DFT results

ZrAgGe2 [P4/nmm], lattice parameters set to ZrCuGe2 values by GGA-PBEsol (remark: doubtful) => N(E) within ~0.2 eV of E_F 0.388 states/eV per atom
Cd3Be2SSe4 [R3m] by r²SCAN => hole eff. mass (directional harmonic avg.) 0.426 m0
mercury(II) telluride [P6422] by HSE => mean atomic volume 32 Å³/atom; vs experiment: HgTe (F-43m): volume 33.70 Å³/atom (diffraction)
Ti2NiF9 [P-3m1] by TM => magnetization M 0.2 μB per atom